First-principles data

| formula | symmetry | case | method | theoretical energy band gap [eV] | measured |
|---|---|---|---|---|---|
| BN | Fmm2 | - | HSE06@PBE | 4.6 | BN (hexagonal (h-BN), P63/mmc): band gap = 5.8 eV (reflection) |
| PbSbO₂Br | I4mm | (100) surface plane, film thickness 3.9 Å | HSE06@PBE | 3.5 | bulk PbSbO2Br (alloy, I4/mmm): band gap = 2.67 eV (UV/Vis diffuse reflectance) |
| Al₅GaN₆ | P31m | (101̄0) surface plane, film thickness 14.1 Å | HSE06@PBE | 4.3 | - |
| Ta₂N | P3̄m1 | (101̄0) surface plane, film thickness 13.4 Å | PBEsol | 0.0 | bulk Ta2N (hexagonal, P63/mmc): band gap = 0 eV (metallic, no gap) |
| FeTi2S4 | C2/m | (001) surface, 5.1 Å film | r2SCAN | 0.0 | - |
| Mo₃WSe₆Te₂ | Pm | - | optB88-vdW | 0.7 | - |
| hcp Ni | P6₃/mmc | (112̄0) surface plane, film thickness 5.0 Å | PBE | 0.0 | bulk Ni (Fm-3m): band gap = 0 eV (a metal, no gap) |
| TaYCl₈ | P2 | - | LDA | 1.9 | - |